First-principles data

| Formula | Space group | Case | experiment | Method | Remark | Result |
|---|---|---|---|---|---|---|
| cubic Ti3Sn | Pm-3m, #221 | substitutional Sc impurity at the Ti site, Sc doping level: 16.7% | - | WC | - | density of electronic states g(E) within roughly 0.4 eV on either side of the Fermi level 1.507 states/eV per atom |
| orthorhombic ordered Sn0.25Ge0.75 | Pmm2, #25 | - | - | DFT (LDA) | - | density of electronic states g(E) within roughly 0.2 eV on either side of the Fermi level 0.051 states/eV per atom |
| hexagonal MgScPt | P-62m, #189 | - | - | DFT-PBEsol | without LO-TO splitting | top zone-centre optical mode 343 cm^-1 |
| orthorhombic Fe8Pt3Ni | Pmmm, #47 | neutral Ni vacancy, periodic cell with 48 atoms | - | r²SCAN+rVV10 | - | density of electronic states g(E) within roughly 0.4 eV on either side of the Fermi level 0.652 states/eV per atom; spin polarization near the Fermi level -64.53 %; M_tot per cell 103.2 μ_B; highest spin magnetic moment among all atomic sites 3.187 μ_B |
| orthorhombic ordered Mg0.4Cd0.6S0.2Se0.8 | Imm2, #44 | substitutional As impurity at the Se site (next to 1 Cd and 3 Mg), 1 out of 12 | - | DFT-r2SCAN | - | unit cell dimension a 4.282 Å; lattice parameter b 21.35 Å; unit cell dimension c 5.939 Å; mean dopant-site bond length (CN = 4) 2.627 Å; lattice volume change on a per-atom basis 0.261 % |
| monoclinic Ba3YSb3 | C2/c, #15 | neutral Sb vacancy (next to 6 Ba and 1 Y), periodic cell with 28 atoms | - | DFT-HSE06 | - | calculated widest gap in the density of states around EF 0.380 eV; calculated ε(lowest unoccupied) − ε(highest occupied) 0.000 eV |
| orthorhombic Ca2SnO4 (calcium orthostannate) | Pbam, #55 | - | volume 13.02 Å³/atom (diffraction) | r²SCAN+rVV10 | - | cell volume per atom 12.9 Å³/atom |
| FrLuS2 | - | (11-20) surface slab, thickness ≈ 8 Å, indices referred to the ordered cell, Cs substituted for the outermost Fr | - | DFT-r2SCAN | - | calculated electronic band gap 2.78 eV |